First-principles data

formula; symmetry; system; method; remark; mean atomic volume [Å³/atom]; lab value
KRb3AuICl2; #6; -; MACE-MPA-0+D3(BJ) (machine-learned potential); -; 38.4; -
NbPt2Cu; Pmmm; -; PBEsol; -; 14.6; -
TiPtSi; #216; at 2 gigapascals; PBEsol; -; 16.4; -
CsRb2Ir3S6; Cm; -; PET-MAD-S 1.6 (machine-learned potential); -; 21.7; -
SrCa3Sn2O8; Pm; -; r²SCAN0; -; 13.2; -
NaIrTe2; #194; -; PBEsol; -; 25.7; -
ZrTiIr6; #123; -; r2SCAN; -; 14.9; -
Ti2NbAlC2; #156; -; PBEsol; -; 12.7; -
MgIn2GeN4; #121; biaxially strained by -1.5% in the (100) plane; HSE06; -; 13.3; -
CdHg5S4Te2; P3m1; -; PET-MAD-S 1.6+D3(BJ) (machine-learned potential); -; 28.4; -
Cu3Ga; #139; -; r2SCAN; -; 12.1; -
Cs2TeO4; #121; -; r²SCAN+D3(BJ)-ATM; -; 33.2; -
Cd2HgZn3S6; #156; -; MACE-MPA-0+D3(BJ) (machine-learned potential); -; 22.4; -
CdSiPAs; #24; -; PBEsol; -; 22.3; -
Bi2Sb2SeSTe4; #10; -; r²SCAN+D3(BJ); -; 31.4; -
CaIrSn3; #107; -; r²SCAN+SOC; -; 25.1; -
BaSe2Te; #9; -; r2SCAN; doubtful: it relaxed to a cell whose proportions differ from the given one's by over 8%; 38.3; -
NaLiZnO2; #156; -; PBEsol; -; 10.8; -
SnPt3S8; #12; -; r²SCAN+D3(BJ)-ATM+SOC; -; 20.2; -
Zr2Si; I4/mcm; -; LDA; -; 18.4; volume 19.39 Å³/atom (diffraction)
hexagonal diamond Sn; #194; biaxially strained by -1.5% in the (0001) plane; PBEsol; -; 33.9; unstrained Sn (I41/amd): volume 27.05 Å³/atom (diffraction)
Al4S4TeSe; #44; -; PBEsol; -; 24.4; -
CoCuAu8; #65; -; r²SCAN+rVV10; not the ground state; 16.2; -
Zr3TaC2N2; #166; biaxially strained by -1.5% in the (0001) plane; r2SCAN; -; 11.8; -